CsSn4S8 (space group R-3m)
functional: r2SCAN+rVV10
elongation of the Wulff shape: 1
flatness of the Wulff construction: 1.911
formation energy at a particle size of 5 nm: -0.579 eV atom⁻¹

Na$_{8}$Sr (space group No. 139)
functional: r2SCAN
formation enthalpy: 0.02 eV atom⁻¹

Si$_{3}$Sr$_{2}$ (space group No. 63)
functional: r2SCAN
net magnetization: 0.00 μ_B/atom

Ge$_{2}$N$_{3}$Na (space group No. 36)
functional: r2SCAN
ε$_{∞}$ (r2SCAN): 4.70

CuGe$_{2}$P$_{3}$ (space group No. 9)
functional: r2SCAN+rVV10
density ρ: 4.41 g/cm3
energy relative to the most stable decomposition products: -36 meV atom⁻¹
cohesive energy of the solid: 3.95 eV atom⁻¹
experimental value: CuGe2P3 (phase not stated): density = 4.318 g/cm³

N$_{4}$NbTi$_{3}$ (space group No. 221), dilute Zr impurity
functional: r2SCAN
dilute heat of solution of Zr: -2.89 eV
enthalpy of dissolution per Zr atom at saturation: -0.02 eV
ΔV per Zr atom: 3.2 Å^3

Pr2W2O9 (space group P21/c), neutral O vacancy, O-rich
functional: HSE06
formation enthalpy: 4.91 eV

Cu$_{3}$PSe$_{4}$ (space group No. 31), Ge in an interstitial position
functional: the study of a defect (r2SCAN, against HSE06's band edges)
defect formation energy E$_{f}$ (E$_{F}$ at midgap, most favorable chemical potentials): 2.42 eV
energy to form the interstitial from its elemental reservoir at a mid-gap Fermi level: 1.46 eV

La3SnSi (space group Cmmm)
functional: r2SCAN+rVV10
volume: 30.8 Å^3/atom

Ti3AlC (space group Pm-3m)
functional: r2SCAN+rVV10
bulk modulus B: 165 GPa
experimental value: bulk modulus = 140.4 GPa (powder)

Cu$_{7}$FeO$_{32}$V$_{8}$ (space group No. 8)
functional: r2SCAN+U+rVV10
remark: the magnetic order is undecided
net magnetization: 0.10 μ_B/atom

LaO$_{4}$Pd$_{2}$ (space group No. 88)
functional: r2SCAN
density ρ: 7.61 g/cm3
energy relative to the most stable decomposition products: -33 meV atom⁻¹
cohesive energy of the solid: 5.12 eV atom⁻¹
total DOS at the Fermi energy: 0.54 per eV per atom

Ag$_{5}$Na$_{2}$Zn$_{5}$ (space group No. 47)
functional: r2SCAN
elastic shear modulus: 26 GPa
E-modulus: 69 GPa

La$_{2}$MgO$_{6}$Sn (space group No. 148)
functional: HSE06
formation enthalpy: -2.87 eV atom⁻¹

Fe3Co4Ge2 (space group P-3m1), (10-10) surface
functional: RPBE
WF: 4.32 eV

BiLiS$_{2}$ (space group No. 166)
functional: HSE06
calculated E$_{g}$^dir: 2.02 eV
calculated band gap with SOC: 1.28 eV

Pd13Ga5 (space group C2/m), (910) surface
functional: r2SCAN
γ$_{surf}$: 1.42 J m-2

full-Heusler Fe$_{2}$SiTi
functional: r2SCAN
bulk modulus B: 251 GPa

K$_{2}$NiO$_{2}$ (space group No. 139)
functional: r2SCAN+U
elastic shear modulus: 16 GPa
E-modulus: 42 GPa

BiCTi$_{2}$ (space group No. 194)
functional: r2SCAN
formation enthalpy: -0.61 eV atom⁻¹

Fe$_{4}$Ni$_{5}$Zn(110) surface (space group No. 47)
functional: r2SCAN
γ$_{surf}$: 2.11 J m-2

Ce$_{4}$Rh$_{12}$Si (space group No. 229)
functional: r2SCAN
net magnetization: 0.00 μ_B/atom

Na3Ca3AlSb4 (space group P63mc), (10-10) surface
functional: HSE06, as a correction to r2SCAN+rVV10
IP (HSE06): 2.72 eV
HSE06 electron affinity: 1.87 eV

calcite-type GaBO3 (space group R-3c)
functional: G0W0 from r2SCAN (with r2SCAN's spin-orbit coupling added)
calculated minimum direct band gap (G0W0+SOC): 7.27 eV
calculated difference between the direct and fundamental band gaps (G0W0+SOC): 0.00 eV

InO$_{4}$W (space group No. 2)
functional: r2SCAN
net magnetization: 0.00 μ_B/atom

Zr4GaC3 (space group P63/mmc), (10-10) surface
functional: r2SCAN
γ$_{surf}$: 1.93 J m-2

Li4P2O7 (space group P-1), (010) surface
functional: DD-RSH-CAM, as a correction to r2SCAN
E$_{vac}$ − E$_{CBM}$ (DD-RSH-CAM): -0.80 eV
DD-RSH-CAM ionization potential of the most stable surface: 10.01 eV

Ba$_{3}$MoO$_{6}$ (space group No. 14)
functional: HSE06
calculated E$_{g}$: 3.52 eV

Pd32C (space group Pm-3m), no spin
functional: r2SCAN+rVV10
volume: 14.5 Å^3/atom

HfSeTe (space group No. 11)
functional: r2SCAN+D4
bulk modulus B: 25 GPa

CsErO$_{3}$Zn (space group No. 63)
functional: r2SCAN
formation enthalpy: -2.50 eV atom⁻¹

Br$_{2}$ClCsHg (space group No. 123)
functional: r2SCAN+rVV10
elastic shear modulus: 13 GPa
E-modulus: 34 GPa